compound	symmetry	theory	bulk modulus B [GPa]	measured
Sm2O2Se	P-3m1	DFT (r2SCAN)	114	-
Hf4GaN2	Cmcm	DFT (r2SCAN)	193	-
TaIrBe	Pnma	DFT (r2SCAN)	250	-
Rb3Ag3Sb2	R-3m	r²SCAN+rVV10	22	-
CaPbTe2	R-3m	r²SCAN+rVV10	43	-
Hf2ZrNi4Si4	Immm	DFT (r2SCAN)	187	-
Ca2MgSi2O7	P-421m	DFT (r2SCAN)	97	bulk modulus 99 GPa (powder, synchrotron X-ray diffraction below about 1.7 GPa)
W2B (tungsten hemiboride)	I4/m	DFT (r2SCAN)	346	-
HfZr3C2	R-3m	DFT (r2SCAN)	138	-
HgCdTeS	R3m	r²SCAN+rVV10	50	-
cubic SrVO3	Pm-3m	r²SCAN+U	194	-
Sn2OF5	C2/m	DFT (r2SCAN)	57	-
Sr3Al3N5	P-1	DFT (r2SCAN)	113	-
Ag2BeSnS4	I-42m	r²SCAN+rVV10	70	-
ZrSe2S	P2_1/m	r²SCAN+rVV10	41	-
Bi2ClF5	Immm	r²SCAN+rVV10	77	-